Simulation summary

Ga2AlScN4 (No. 6) / PET-OMat-S (machine-learned potential) / formation energy per atom -1.0 eV atom⁻¹
vacancy-ordered double perovskite PtK2Br6 (No. 225) / r2SCAN+rVV10 (remark: doubtful: it includes the strain energy of another functional's geometry) / formation energy per atom -1.3 eV atom⁻¹ [lab value: formation enthalpy = -1040 kJ/mol, or -1.198 eV/atom (single crystal, 298 K)]
TiSn2Se6 (R-3) / DFT (LDA) / formation energy per atom -0.5 eV atom⁻¹
NbN (No. 186) / DFT-PBE (remark: doubtful: it includes the strain energy of another functional's geometry) / formation energy per atom -0.8 eV atom⁻¹ [lab value: NbN (phase not stated): formation enthalpy = -59 kcal/mol (298 K)]
Zn2MgTe3 (No. 156) / DFT-PBEsol / formation energy per atom -0.5 eV atom⁻¹
FeP (No. 194) / DFT (LDA) / formation energy per atom -0.5 eV atom⁻¹ [lab value: FeP (Pnma): formation enthalpy = -126 kJ/mol (298 K)]
PbGe (I-4m2) / DFT (LDA) (remark: doubtful: it includes the strain energy of another functional's geometry) / formation energy per atom 0.3 eV atom⁻¹
B1 LiH / WC / formation energy per atom -0.4 eV atom⁻¹ [lab value: formation enthalpy = -90 kJ/mol (cubic)]
Sn2Ga3Au3 (No. 25) / PET-OMAD-S (machine-learned potential) / formation energy per atom 0.0 eV atom⁻¹
VTaTi6C4 (No. 8) / DFT-r2SCAN / formation energy per atom -0.7 eV atom⁻¹
TaTi3Si8 (No. 21) / DFT-r2SCAN / formation energy per atom -0.5 eV atom⁻¹
ZrHf3N2 (No. 71) / SevenNet-l3i5 (machine-learned potential) / formation energy per atom -1.3 eV atom⁻¹
spinel In2CdO4 (No. 227) / DFT-PBE / formation energy per atom -1.5 eV atom⁻¹
NiMn5O8 (No. 166) / DFT-PBE (remark: not the ground state; doubtful: the run may have ended in a false, metastable or unconverged electronic or spin state) / formation energy per atom -1.4 eV atom⁻¹
V2Ti3N5 (No. 71) / DFT-r2SCAN / formation energy per atom -1.7 eV atom⁻¹
B2 GaRu (No. 221) / DFT-PBE / formation energy per atom -0.3 eV atom⁻¹ [lab value: formation enthalpy = -70.8 kJ/mol, or -0.367 eV per atom (give or take 0.024, by direct synthesis calorimetry)]
SnHfO4 (No. 18) / DFT-PBE / formation energy per atom -2.6 eV atom⁻¹
ReWTaP3 (No. 8) / PET-OMAD-S (machine-learned potential) / formation energy per atom -0.6 eV atom⁻¹
Ga2AgCo (No. 38) / DFT-PBEsol (remark: doubtful: it includes the strain energy of another functional's geometry) / formation energy per atom 0.1 eV atom⁻¹
WMoN2F2 (P-6m2) / vdW-DF-cx / formation energy per atom -0.6 eV atom⁻¹
Al4P3As (No. 38) / DFT-r2SCAN / formation energy per atom -0.7 eV atom⁻¹
Cd4CaSrP4 (No. 12) / DFT-PBEsol / formation energy per atom -0.6 eV atom⁻¹
tausonite (TiSrO3), started as Pmmm / DFT-PBE (remark: doubtful: it includes the strain energy of another functional's geometry) / formation energy per atom -3.1 eV atom⁻¹ [lab value: formation enthalpy = -1671 kJ/mol (298 K, Kubaschewski's thermochemical tables)]
Fe3Ni5Pt8 (Amm2) / DFT-r2SCAN (remark: doubtful: it includes the strain energy of another functional's geometry) / formation energy per atom -0.2 eV atom⁻¹